crystal & space group & case & observed & method & remark & result \\
\hline
magnesium metasilicate ilmenite & - & Br_O, 16.7% Br & undoped MgSiO3 (enstatite, Pbca): band gap 8.8 eV (300 K, normal-incidence specular reflectance) & DFT (r2SCAN) & doubtful & calculated widest gap near the Fermi level 1.373 eV \\
β-mercury sulfide & F-43m & Sb_S, 1 in 16 & - & optB88-vdW & - & calculated gap between filled and empty levels 0.000 eV \\
SrScSb & I4/mmm & neutral Sb vacancy, 30-atom cell, from the pure elements & - & r²SCAN+SOC & doubtful: it includes the strain energy of another functional's geometry & formation energy 4.45 eV \\
Au14ZnIn & P4/mmm & - & - & DFT (r2SCAN) & - & density of states within about 0.4 eV of the Fermi level 0.308 states/eV per atom \\
LaBiO₃ & R-3 & - & - & SevenNet-l3i5 (machine-learned potential) & - & formation energy -2.32 eV/atom \\
La₃Sb & Pm-3m & - & - & DFT (r2SCAN) & - & lattice constant a 5.003 Å \\
hexagonal ditantalum nitride & P-31m & - & - & hybrid DFT (HSE06) & - & density of states within about 0.2 eV of the Fermi level 0.246 states/eV per atom \\
PrTlTe₂ & R-3m & - & - & PBEsol+U & - & density of states within about 0.2 eV of the Fermi level 1.345 states/eV per atom; mean Fermi velocity 1.469 10⁵ m/s; spin polarisation near the Fermi level 83.39 %; largest spin moment on one atom 2.243 μB \\
(100)-oriented TiNi₃Al₄ surface & I4/mmm & 9.7 Å film & - & HSEsol & - & calculated band gap 0.00 eV \\
Hf2VTe6 & C2/m & sheet, 2 layers & - & DFT (r2SCAN) & doubtful & density of states within about 0.2 eV of the Fermi level 0.337 states/eV per atom \\
Cs₂SiH₆ & P-3m1 & - & - & hybrid DFT (HSE06) & - & formation energy -0.20 eV/atom \\
YZr₃Al₈ & P3m1 & neutral Va_Al (site 2 of 4), 36-atom cell, from the pure elements & - & r²SCAN+SOC & - & formation energy 2.61 eV \\
Sr₂SnF₈ & C2/m & Sb_Sn, 1 in 4 & - & DFT (r2SCAN) & - & net spin moment of the cell 1 μB; largest spin moment on one atom 0.226 μB \\
SrMg₂Ag₂Sn₂ & R-3m & - & - & MACE-MPA-0 (machine-learned potential) & - & volume 24.8 Å³/atom \\
(010)-oriented Sc₂CoSi₂ surface & C2/m & 7.8 Å film & - & DFT-PBEsol & - & surface energy 2.20 J/m2 \\
Cs₃KIn₆ & I-4m2 & - & - & DFT-PBEsol & - & elastic Debye temperature 146.1 K \\
HfTiNi₂GaBi & Fdd2 & - & - & DFT-PBEsol & - & volume 17.2 Å³/atom \\
CaLaCo₄Ge₄ & P4/mmm & Sr_La, 1 in 4 & - & hybrid DFT (HSE06) & - & density of states within about 0.4 eV of the Fermi level 0.280 states/eV per atom \\
RuAl₂ & I4/mmm & Pd_Ru, 1 in 16 & - & TM & doubtful: it includes the strain energy of another functional's geometry & substitution energy 0.70 eV \\
In₂AlBSb₄ & Pmm2 & Si_B, 1 in 4 & - & PET-OMat-S+D3(BJ) (machine-learned potential) & - & substitution energy -1.06 eV \\
(110)-oriented HgSb₂ surface & I4₁/amd & 8.2 Å film & - & PET-OMat-S (machine-learned potential) & - & surface energy 0.04 J/m2 \\
Cu₇Al₆ & R-3m & - & - & DFT-PBEsol & - & density of states within about 0.4 eV of the Fermi level 0.291 states/eV per atom \\
ZnV2O6 & Amm2 & - & ZnV2O6 (monoclinic ambient phase, C2/m): bulk modulus 129 GPa (300 K, high-pressure synchrotron powder XRD) & DFT (r2SCAN) & - & bulk modulus 75 GPa \\
Ta₂VSi₂ & P4/mbm & Hf_V, 1 in 6 & - & MACE-MPA-0 (machine-learned potential) & - & substitution energy -0.05 eV \\